At the LDA level, RuLaBa₂O₆ [R-3] (remark: not the ground state) shows a largest spin moment on one atom of 1.837 μB. In the lab, RuLaBa2O6 (P-1) shows an ordered moment of 1.96 μB (powder, for Ru, neutron diffraction).